Computed values

Stillinger-Weber (force field) run on Zn5S3Te2 (R3m) (remark: without LO-TO splitting) finished: highest Γ-point phonon frequency = 442 cm-1
PET-OMat-S (machine-learned potential) run on tetragonal La2PdZn intermetallic (P4/mmm, no. 123) finished: volume per atom = 25.9 Å³/atom
SCAN run on hexagonal CCr2N (P-6m2, no. 187), -3% [0001] uniaxial strain finished: average DOS within approximately ±0.2 eV of the Fermi level = 0.455 states/eV per atom
r²SCAN run on hexagonal LiNaO4S (P63, no. 173) finished: calculated VBM–CBM gap = 5.46 eV
r²SCAN run on hexagonal AgNiAl2 intermetallic (P-6m2, no. 187) finished: volume per atom = 14.3 Å³/atom
GGA-PBEsol run on cubic ordered Cd0.75Zn0.25S (P-43m, no. 215) finished: volume per atom = 23.3 Å³/atom
PBE+D3(BJ) run on 3R-S2W, +2% [0001] uniaxial strain finished: lattice parameter along the a axis = 3.154 angstrom, length of lattice vector c = 18.47 angstrom, mass density = 7.761 g cm⁻³, mean nearest-neighbour (NN) spacing = 2.409 angstrom, smallest first-neighbour distance of sulfur = 2.408 angstrom, largest S–ligand distance in the first coordination shell = 2.409 angstrom; vs lab value: unstrained S2W (3R, R3m): a = 3.162, c = 18.5 Å, density = 7.73 g/cm³
GGA-PBEsol run on Si2CGe (R3m), +1% uniaxial strain along [0001], other dimensions held finished: average DOS within approximately ±0.2 eV of the Fermi level = 0.228 states/eV per atom
MACE-MPA-0 (machine-learned potential) run on cubic perovskite CaNbO3 finished: volume per atom = 13.2 Å³/atom
SevenNet-l3i5 (machine-learned potential) run on TiSnSe4 (titanium tin selenide), isolated sheet, biaxial in-plane strain ε = +1.6% finished: energy relative to the unstrained structure = 3.774 meV per atom, average in-plane stress σ_2D (+ tensile, − compressive) = 0.887 N/m
MACE-MPA-0 (machine-learned potential) run on monoclinic Cs3Bi2 intermetallic (C2/c, no. 15), -0.5% [100] uniaxial strain finished: energy relative to the unstrained structure = 0.055 meV per atom, uniaxial normal stress (compression negative) = -0.067 GPa
DFT-LDA run on 1T-HfS2 (P-3m1, no. 164) finished: calculated VBM–CBM gap = 0.59 eV; vs lab value: band gap = 1.96 eV (n-type)
r²SCAN+D4 run on monoclinic ordered Hg0.125Mg0.875Te (Pm, no. 6) finished: hole effective mass (harmonic mean over directions) = 0.440 m_e
GGA-PBEsol run on wurtzite Si0.5Ge0.5 finished: calculated minimum direct band gap = 0.404 eV
GFN1-xTB (tight binding) run on rhombohedral Pb4SnSe5 (lead tin selenide) (R-3m, no. 166), under biaxial strain of +1% in the (0001) plane finished: volume per atom = 25.3 Å³/atom
LDA (VWN) run on hexagonal BN finished: calculated VBM–CBM gap = 3.36 eV; vs lab value: band gap = 5.9 eV (h-BN, approximate)
r²SCAN run on HfGeW2O10 (Pmm2), -3% biaxial strain in the (001) plane finished: calculated VBM–CBM gap = 0.44 eV
PBE+U run on Eu2SmRu2Ge2 (Pbcm) finished: volume per atom = 23.1 Å³/atom
DFT-LDA run on rhombohedral AsBInSb (R3m, no. 160) finished: bulk elastic modulus = 73 GPa
r²SCAN run on monoclinic ordered TiSi0.5Ge0.5 (C2/m, no. 12) finished: average DOS within approximately ±0.2 eV of the Fermi level = 0.537 states/eV per atom, ⟨v_F⟩ = 3.813 10⁵ m/s
GGA-PBEsol run on Cu2NiSn (F-43m) finished: volume per atom = 13.3 Å³/atom; vs lab value: Cu2NiSn (Fm-3m): volume = 13.26 Å³/atom (diffraction)
DFT-LDA run on hexagonal V2WMoS8 (vanadium tungsten molybdenum sulfide) (P-6m2, no. 187), under biaxial strain of -0.75% in the (0001) plane finished: average DOS within approximately ±0.4 eV of the Fermi level = 0.386 states/eV per atom, maximum spin magnetic moment on a single atom = 0.001 μ_B
GGA-PBE run on monoclinic Mg2GaAl3O8 (magnesium gallium aluminum oxide) (C2/m, no. 12) (remark: without LO-TO splitting) finished: highest Γ-point phonon frequency = 723 cm-1
DFT-LDA run on rhombohedral ordered SnS1.25Se0.75 (R3m, no. 160), under biaxial strain of +1.6% in the (0001) plane finished: energy relative to the unstrained structure = 3.559 meV per atom, avg. in-plane stress (+ = tension) = 1.510 GPa